Simulation summary

B2PAs (space group P-4m2) (at 8 GPa) was studied in PET-MAD-S 1.6 (machine-learned potential), where its lattice thermal conductivity (κ$_{xx}$ + κ$_{yy}$ + κ$_{zz}$)/3 at 300 K equals 459.5 W/(m·K), its 300 K lattice thermal conductivity (LTC) transverse to the c axis equals 493.5 W/(m·K), its c-axis phonon thermal conductivity κ$_{ph}$ at T = 300 K equals 391.6 W/(m·K) and its directionally averaged lattice thermal conductivity at 300 K without isotope scattering equals 494.7 W/(m·K).

Within PBEsol, AlBAs$_{2}$ (space group No. 115) (+1.5% biaxial strain in (001), no Poisson relaxation) is found to have an E$_{strained}$ − E$_{unstrained}$ of 5.279 meV/atom and an avg. in-plane stress (+ = tension) of 3.054 GPa.

Within r2SCAN, Mn$_{3}$Co$_{4}$Ge (space group No. 139) (+1.6% biaxial strain in (100), no Poisson relaxation) (remark: without LO-TO splitting) is found to have a highest phonon wavenumber at q = 0 (without LO–TO splitting) of 292 cm-1.

PdAu2Zn2 (space group R-3m) (at 1.5 GPa) was studied in LAK, where its DOS near E$_{F}$ (about ±0.2 eV) equals 0.211 states/eV per atom.

ordered Sr$_{0.25}$Ca$_{0.75}$Ge (space group No. 8) (+1% uniaxial strain parallel to [100]) was studied in r2SCAN, where its DOS near E$_{F}$ (about ±0.2 eV) equals 0.350 states/eV per atom, its E$_{strained}$ − E$_{unstrained}$ equals 0.751 meV/atom and its σ$_{uniaxial}$ (tensile > 0) equals 0.868 GPa.

ordered CdSe$_{0.75}$Te$_{0.25}$ (space group No. 25) was studied in PBEsol (remark: without LO-TO splitting), where its highest phonon wavenumber at q = 0 (without LO–TO splitting) equals 185 cm-1.

GaSc$_{2}$AlN$_{4}$ (space group No. 47) was studied in HSE06, where its theoretical band-gap energy equals 1.78 eV.

Ag$_{2}$HgSnS$_{3}$Se (space group No. 8) (-2% uniaxial strain parallel to [010]) was studied in BEEF-vdW (remark: without LO-TO splitting), where its highest phonon wavenumber at q = 0 (without LO–TO splitting) equals 306 cm-1.

Within PBEsol, TiN (space group No. 194) is found to have a resistivity ρ at 300 K of 18.3 micro-ohm cm. In the lab, TiN (face-centred cubic, Fm-3m) shows a resistivity of 21.7 μΩ cm.

Sc$_{2}$MnNbO$_{7}$ (space group No. 8) was studied in HISS (remark: doubtful), where its electron effective mass equals 5.76 m0.

Within r2SCAN, SrAg$_{2}$Ga (space group No. 166) (+1.6% uniaxial strain parallel to [1$\bar{1}$00]) is found to have a V/N of 24.6 Å³ per atom.

Within vdW-DF3-opt1, PtAlF6 (space group C2/m) (remark: doubtful: the average over energy may be far from the value at the Fermi level itself, and can even change the other way) is found to have a DOS near E$_{F}$ (about ±0.2 eV) of 0.681 states/eV per atom.

LiZnSBr (space group No. 156) was studied in v2-sregTM (remark: doubtful), where its harmonic mean of the directional hole effective masses equals 0.476 m0.

Ti$_{3}$Zn$_{2}$Ge (space group No. 123) was studied in PET-OMat-S (machine-learned potential), where its C$_{44}$ equals 75.49 GPa, its ν$_{VRH}$ equals 0.330, its v$_{L}$ (polycrystal) equals 5.136 km/s, its isotropic aggregate V$_{S}$ equals 2.587 km/s and its Debye temperature from elastic wave velocities equals 345.6 K.

Within PET-MAD-S 1.6 (machine-learned potential), Sc$_{5}$AgSe$_{8}$ (space group No. 216) is found to have a v$_{L}$ (polycrystal) of 4.323 km/s, an isotropic aggregate V$_{S}$ of 1.938 km/s and a Debye temperature from elastic wave velocities of 221.4 K.

Cd5HgS4Se2 (space group P-3m1) was studied in optB88-vdW (remark: doubtful), where its DOS near E$_{F}$ (about ±0.4 eV) equals 0.320 states/eV per atom.

InSn$_{2}$ (space group No. 139) was studied in PET-OMat-S (machine-learned potential) (remark: doubtful: it relaxed to a cell whose proportions differ from the given one's by over 8%), where its E$_{form}$ equals 0.02 eV per atom.

Within r2SCAN, NaLaRuH6 (space group F-43m) (+4.5% shear strain between [001] and [110]) is found to have a mean nearest-neighbor separation of 1.890 Å, a d$_{min}$(Na–first shell) of 2.529 Å and a longest Na–X distance (X = first-shell neighbor) of 2.641 Å.

Within PET-OMat-S (machine-learned potential), Ce$_{3}$CoSn (space group No. 221) is found to have an E$_{form}$ of -0.36 eV per atom.

LaPdIn$_{2}$ (space group No. 225) was studied in PET-OMAD-S (machine-learned potential), where its V/N equals 22.7 Å³ per atom. In the lab, LaPdIn2 (Cmcm) shows a volume of 23.24 Å³/atom (diffraction).

Within vdW-DF3-opt1, Ba$_{2}$Sr$_{2}$ZnAu (space group No. 115) is found to have a V/N of 38.8 Å³ per atom.

Co$_{2}$PtNi (space group No. 139) (-3% equibiaxial strain in (100)) was studied in r2SCAN, where its V/N equals 11.9 Å³ per atom.

Within SevenNet-l3i5 (machine-learned potential), AgTl$_{2}$TaO$_{4}$ (space group No. 8) is found to have a bulk modulus K of 28 GPa.

RuPd$_{5}$ (space group No. 189) was studied in MACE-MPA-0 (machine-learned potential) (remark: without LO-TO splitting), where its highest phonon wavenumber at q = 0 (without LO–TO splitting) equals 176 cm-1.

Within HSE06, Ca$_{3}$PBr$_{3}$ (space group No. 221) is found to have a theoretical band-gap energy of 2.60 eV.

Within PET-MAD-S 1.6 (machine-learned potential), TiAgGa (space group P4/nmm) is found to have an E$_{form}$ of -0.17 eV per atom.

MgPb3S2Se2 (space group Pmm2) was studied in HISS, where its electron effective mass equals 0.15 m0.

Within LDA, ordered Rb$_{0.5}$Li$_{0.5}$Cl (space group No. 129) (remark: doubtful: it includes the strain energy of another functional's geometry) is found to have an E$_{form}$ of -2.06 eV per atom.

Within PBEsol, SiC (space group No. 44) is found to have a theoretical lowest direct bandgap of 1.537 eV. As measured, SiC (cubic, F-43m) has a smallest direct gap of 6.0 eV (300 K).

CaMgSi (space group F-43m) was studied in PBEsol+D3(BJ), where its harmonic mean of the directional hole effective masses equals 0.965 m0.

Li$_{5}$AgCu$_{4}$ (space group No. 65) (-2.25% uniaxial deformation along [100], cell otherwise fixed) was studied in mBEEF, where its DOS near E$_{F}$ (about ±0.2 eV) equals 0.294 states/eV per atom.

Within r2SCAN, Ru3Zn (space group P4/mmm) is found to have a DOS near E$_{F}$ (about ±0.2 eV) of 1.101 states/eV per atom and a ⟨v$_{F}$⟩ of 3.951 10⁵ m/s.